DFT results

formula & space group & case & functional & remark & result & measured \\
\hline
ScGa2N3 & Imm2 & on the lattice of ScIn2N3 & hybrid DFT (HSE06) & - & computed E$_{gap}$ 2.4 eV & - \\
orthorhombic Mg$_{3}$Y$_{6}$Al$_{2}$In & Immm, orthorhombic & sheared by +1.5% between the [010] and [001] axes & hybrid DFT (HSE06) & - & mean density of states in a window of roughly ±0.4 eV centred on E$_{F}$ 0.467 states/eV per atom; strain energy 1.147 meV/atom; stress in shear 0.963 GPa & - \\
tetragonal In$_{4}$GeSb$_{2}$Se & I$\bar{4}$2m, tetragonal & - & r2SCAN+rVV10+SOC & - & volume 32 Å³ per atom & - \\
tetragonal BeCu$_{2}$SiSe$_{4}$ & I$\bar{4}$2m, tetragonal & - & DFT (r2SCAN) & - & volume 20 Å³ per atom & - \\
tetragonal silver aluminum selenide & P$\bar{4}$m2, tetragonal & - & PET-OMat-S (machine-learned potential) & - & volume 25 Å³ per atom & AgAlSe2 (I-42d): volume = 23.83 Å³/atom (diffraction) \\
B2NAs & I-42d & - & DFT (PBEsol) & - & computed smallest valence-to-conduction band gap at the same k-point 1.952 eV & - \\
rhombohedral Mg$_{3}$InAlS$_{6}$ & R3m, rhombohedral & - & rVV10 & - & formation energy from the elements -1.2 eV/atom & - \\
tetragonal Lu$_{4}$N$_{3}$ & I4/mmm, tetragonal & - & DFT (PBEsol) & - & lowest zone-centre optic mode frequency (negative when imaginary) 122.5 cm-1; e-ph resistivity at 300 K (I ∥ ab) 24.35 micro-ohm cm; phonon-limited resistivity along the c axis at 300 K 27.98 micro-ohm cm; EPC constant λ 0.273; mean free path of electrons at 300 K 8.773 nm & - \\
Heusler Co$_{2}$MnGa & Fm$\bar{3}$m, cubic & +2% (111) biaxial strain & hybrid DFT (HSE06) & - & mean density of states in a window of roughly ±0.2 eV centred on E$_{F}$ 0.247 states/eV per atom; spin polarisation in the vicinity of the Fermi level 0.87 %; largest local spin magnetic moment μ$_{spin}$ 4.046 μ_B & unstrained Co2MnGa (L21, Fm-3m): ordered moment = 3 μB (for Mn) \\
CuAuI2 & P-4m2 & - & N12 & - & alloy formation enthalpy from the F$\bar{4}$3m parent compounds CuI and AuI 7.740 meV/atom & - \\
tetragonal Li$_{2}$Be$_{2}$PSb & P4mm, tetragonal & - & DFT (r2SCAN) & - & crystallographic density D$_{x}$ 3.292 g/cm³; nearest-neighbor distance averaged over all atoms 2.449 angstrom; unit-cell edge length a 3.826 angstrom; c-axis lattice parameter 6.363 angstrom; mean bond length between the Sb site and its 4 nearest neighbours 2.486 angstrom & - \\
tetragonal Au$_{3}$SbSe$_{4}$ & I$\bar{4}$2m, tetragonal & - & PET-OMAD-S (machine-learned potential) & without LO-TO splitting & highest Γ-point phonon frequency 176 cm-1 & - \\
monoclinic Ba$_{2}$MgZnAl & Cm, monoclinic & - & DFT (r2SCAN) & - & computed E$_{gap}$ 0.0 eV & - \\
trigonal LiLaYC$_{3}$O$_{9}$F & P3m1, trigonal & - & DFT (PBEsol) & - & volume 11 Å³ per atom & - \\
L12 ZrPt3 & Pm-3m & +1.5% biaxial strain in the (001) plane & DFT (r2SCAN) & without LO-TO splitting & highest Γ-point phonon frequency 167 cm-1 & - \\
Co3Sn2Ge2 & Immm & - & DFT (LDA) & - & net magnetic moment μ 0.1 μB/atom & - \\
BeCdHgZnS4 & Pm & - & DFT (r2SCAN) & - & lowest zone-centre optic mode frequency (negative when imaginary) 31.86 cm-1; ⟨ε$_{∞}$⟩ 6.057; directionally averaged long-wavelength refractive index 2.461 & - \\
trigonal RbZnScBr$_{6}$ & P312, trigonal & - & PET-OMAD-S (machine-learned potential) & - & lowest zone-centre optic mode frequency (negative when imaginary) 41.50 cm-1 & - \\
tetragonal Ti$_{2}$Bi & I4/mmm, tetragonal & - & DFT (PBEsol) & - & lowest zone-centre optic mode frequency (negative when imaginary) 67.63 cm-1 & - \\
HfPd2Ag & I4/mmm & - & DFT (r2SCAN) & - & lowest zone-centre optic mode frequency (negative when imaginary) 108.9 cm-1 & - \\
triclinic CsPOBrCl$_{3}$ & P1, triclinic & - & PET-OMAD-S (machine-learned potential) & - & G$_{Hill}$ 3.93 GPa; VRH Young's modulus 9.96 GPa; Voigt-Reuss-Hill Poisson ratio ν$_{VRH}$ 0.269; v$_{L}$ (polycrystal) 2.034 km/s; speed of sound (shear waves, polycrystal) 1.144 km/s; elastic-constant Debye temperature T$_{D}$ 123.4 K & - \\
trigonal In$_{3}$TePS & P3m1, trigonal & - & DFT (r2SCAN) & - & volume 24 Å³ per atom & - \\
Co5Ge & P2/m & - & PBEsol+SOC & - & net magnetic moment μ 1.1 μB/atom & - \\
IrSb3 & Im-3 & -1.6% biaxial strain in the (111) plane & DFT (r2SCAN) & - & lowest zone-centre optic mode frequency (negative when imaginary) 85.08 cm-1; orientation-averaged phonon thermal conductivity at 300 K 19.16 W m-1 K-1; κ$_{L}$ perpendicular to c at 300 K 19.33 W m-1 K-1; phonon thermal conductivity along the c-axis at 300 K 18.83 W m-1 K-1; isotopically pure lattice thermal conductivity κ$_{pure}$ at 300 K, averaged over x, y and z 19.36 W m-1 K-1 & unstrained IrSb3 (Im-3): thermal conductivity = 16 W/(m K) (300 K); unstrained IrSb3 (skutterudite, Im-3): thermal conductivity = 9 W/(m K) (300 K), thermal conductivity = 16 W/(m K) (approximate) \\